First-principles data

barium platinum palladium germanide Ba₂Pt₃PdGe₄ (space group No. 115), neutral platinum vacancy (4-fold site), 30-atom simulation cell, with respect to the elemental phases; DFT-LDA (remark: doubtful: it includes the strain energy of another functional's geometry); formation enthalpy: 1.6 eV
(010) Y₃Pt₂PdIn₂Sn surface (space group No. 38), film thickness 19.9 Å; optB88-vdW (remark: doubtful: it includes the strain energy of another functional's geometry); surface energy per unit area: 1.6 J m-2
La₂NiIn₁₀ intermetallic (space group No. 139); r²SCAN; lattice constant a: 4.730 Å; unit-cell parameter c: 30.23 Å
Ag2CdSiS4 (space group Pmn21), Nb substituting for Ag, 1 in 8; GGA-PBEsol; computed largest spacing between adjacent energy levels near the Fermi level: 0.653 eV; computed E_LUMO − E_HOMO: 0.000 eV [lab value: undoped Ag2CdSiS4 (Pmn21): band gap 2.56 eV (powder, diffuse reflectance)]
manganese rhodium silicide MnRh₂Si (space group No. 139); PET-OMat-S (machine-learned potential); volume per atom: 13 Å^3/atom
ordered W₀.₅Mo₀.₅Ru₂Ir (space group No. 38), neutral molybdenum antisite on the iridium site, 32-atom simulation cell, with respect to the elemental phases; PET-OMat-S (machine-learned potential); formation enthalpy: 1.1 eV
TiV2C2 (space group R-3m), (11-20) surface, 7.3 Å film; r2SCAN+D3(BJ); surface energy per unit area: 4.0 J m-2
Mg14AgIn (space group P4/mmm); HSEsol; electronic DOS in a window of about ±0.4 eV centered on the Fermi energy: 0.371 states/eV per atom
Ca₂AuGa intermetallic (space group No. 38), (010) surface, film thickness 8.2 Å; GGA-PBEsol; workfunction: 3.1 eV
VRh5 (space group Cmmm), (010) surface, 16.9 Å film; v2-sregTM; workfunction: 4.8 eV
Cd₃AsCl₂Br (space group No. 6), neutral chlorine vacancy (2-fold site), supercell size: 28 atoms; r²SCAN; total magnetic moment per cell: 1 Bohr magnetons; maximum site-projected spin moment: 0.147 Bohr magnetons
W₃S₄Te₂ (space group No. 8), vanadium dopant on a tungsten site (next to 5 S and 1 Te), sublattice concentration 1/9; r2SCAN+D3(BJ); substitutional energy: -0.4 eV
HfZrCN (space group No. 156), sulfur dopant on a nitrogen site (site 1 of 3), sublattice concentration 1/9; HSE; electronic DOS in a window of about ±0.4 eV centered on the Fermi energy: 0.194 states/eV per atom
YWN3 (space group Ama2), (100) surface, 3.7 Å film; MACE-MPA-0 (machine-learned potential); surface energy per unit area: 1.1 J m-2
cesium gallium bismuth hydride CsGaBiH (space group No. 156); GGA-PBEsol; C44: 13.00 GPa; Hill-averaged Poisson ratio: 0.265; speed of sound (longitudinal, polycrystalline): 2.616 km/s; shear sound speed (polycrystalline): 1.480 km/s; Debye temperature Θ_D from the average sound velocity: 159.5 K
SnPt2O6, sheet; revTPSS; CBM depth below vacuum: 5.1 eV